Computed values

[PBEsol] rutile tin dioxide, (001)-plane biaxial strain: +2.4%: calculated VBM–CBM gap = 0.69 eV; vs lab value: unstrained SnO2 (P42/mnm): band gap 3.6 eV (300 K, optical)
[PBEsol] monoclinic Ga₂Al₂SiO₈ (space group Cm), (001)-plane biaxial strain: +0.75%: volume = 10.2 Å³/atom